Simulation summary

Task: estimate the DFT (PBEsol) result for ordered Mo0.5W0.5N [Pmm2, orthorhombic].
Answer: calculated band gap 0.00 eV

Task: estimate the SCAN result for Ca1 In3 Sn3 Zr1 [P4mm, tetragonal].
Answer: average DOS within approximately ±0.2 eV of the Fermi level 0.405 states/eV per atom

Q: What does DFT (r2SCAN) give for ilmenite-type MnNiO3 [R-3, rhombohedral] (ε_[1-100] = +4.5%, uniaxial) (remark: not the ground state; doubtful)?
A: The mh* (harmonic average over directions) is 1.792 mₑ.

Q: What does HSE06@PBE give for a two-dimensional structure of Ge1 Sb2 Se2 Te2 (uniaxial strain εyy = +1%, y in-plane and ⊥ shortest lattice vector) (remark: doubtful)?
A: The electron affinity (EA) is 3.91 eV.

Q: What does PET-MAD-S 1.6 (machine-learned potential) give for ordered Cs0.5Rb0.5PbI3 [P4/mmm, tetragonal]?
A: The wavenumber of the lowest-lying optical phonon at the Brillouin zone centre (negative if imaginary) is -29.29 cm⁻¹.

Q: What does MS2 give for Co3 Ge2 Hf3 Si1 [P-62m, hexagonal] (remark: doubtful: it includes the strain energy of another functional's geometry)?
A: The formation enthalpy is -0.71 eV/atom.

Q: What does MACE-MPA-0 (machine-learned potential) give for α-GaAsO4 [P3121] (-3% biaxial strain in the (11-20) plane)?
A: The E_strain is 5.927 meV atom⁻¹ and the ⟨σ∥⟩ (tension positive) is -2.140 GPa.

Task: estimate the PBEsol+D3 result for GaBNP [P-6m2] (remark: doubtful: the gap is so narrow that the bands may be crossed or inverted).
Answer: calculated band gap 0.11 eV

Task: estimate the DFT (PBE) result for N3 Nb2 V1 [P-3m1, trigonal] (under 1.5 GPa).
Answer: calculated band gap 0.00 eV

Q: What does WC give for a two-dimensional structure of Br4 Hg1 Pb1 (fixed CdHgBr4 cell)?
A: The VBM depth below vacuum is 6.60 eV.

Task: estimate the SevenNet-l3i5 (machine-learned potential) result for Al2 As3 Ga1 [I-4m2, tetragonal] (+2% biaxial strain parallel to (110)).
Answer: E_strain 5.097 meV atom⁻¹ and ⟨σ∥⟩ (tension positive) 1.718 GPa

Q: What does PBE0 give for Li2 O6 Te1 Zr1 [R3, rhombohedral] ((0001) biaxial strain, ε∥ = +1.6%, ε⊥ = 0)?
A: The calculated direct band gap is 5.476 eV.

Task: estimate the DFT (r2SCAN) result for C2 Mo1 Si1 [P3m1, trigonal] (ε_[0001] = +1.5%, uniaxial) (remark: without LO-TO splitting).
Answer: maximum zone-center phonon frequency (no LO-TO splitting) 781 cm⁻¹

Q: What does optB88-vdW give for Nb1 S4 Sb1 [P-6m2, hexagonal]?
A: The average DOS within approximately ±0.2 eV of the Fermi level is 0.654 states/eV per atom.

Q: What does DFT (PBEsol) give for ZrTi2GeO8 [P2]?
A: The electron effective mass m* is 1.04 mₑ.

Task: estimate the PET-MAD-S 1.6 (machine-learned potential) result for a two-dimensional structure of Bi1 S3 Sb1.
Answer: formation enthalpy -0.32 eV/atom

Q: What does DFT (PBE) give for Cu2NF [P-4m2] (-1.6% biaxial strain in the (001) plane)?
A: The volume is 11.9 Å³/atom.

Task: estimate the DFT (PBE) result for Co1 Fe3 Ni1 Pt1 [P4mm, tetragonal].
Answer: total magnetic moment per atom 1.87 μB/atom

As measured, MgZn2 (P63/mmc) has a = 5.18, c = 8.52 Å (η (hexagonal), precipitate in Al alloy matrix). As measured, MgZn2 (η', distorted Ni2In (B8_2) type, P21/m) has a density of 4.34 g/cm³ (density from lattice constants, precipitate in Al-Zn-Mg alloy, electron diffraction).
Q: What does DFT (PBE) give for C14 Laves phase MgZn2?
A: The cell length a is 5.242 angstrom, the unit-cell edge length c is 8.452 angstrom, the theoretical density is 5.121 g/cm³ and the ⟨dNN⟩ is 2.728 angstrom.

Q: What does DFT (PBEsol) give for LiNb2AgO6 [R32] (+2% uniaxial strain along [0001])?
A: The mean lateral strain ε_lat is -0.666 %.

As measured, GeO2 (P3221) has a volume of 13.54 Å³/atom (298 K, diffraction).
Q: What does DFT (r2SCAN) give for alpha-quartz GeO2 [P3221]?
A: The volume is 13.6 Å³/atom.

Q: What does DFT (PBE) give for BaCaTi2O6 [P4/mmm] (-1.6% biaxial strain in the (110) plane)?
A: The E_strain is 7.434 meV atom⁻¹ and the ⟨σ∥⟩ (tension positive) is -6.011 GPa.

Q: What does DFT (PBE) give for Cu1 Ga1 Si1 [F-43m, cubic] (fixed AgGaSi cell) (remark: doubtful)?
A: The wavenumber of the lowest-lying optical phonon at the Brillouin zone centre (negative if imaginary) is 43.26 cm⁻¹.

Q: What does PBEsol+D3(BJ) give for LiInO2 [I41/amd] (+1.5% biaxial strain in the (001) plane)?
A: The electron effective mass m* is 0.30 mₑ.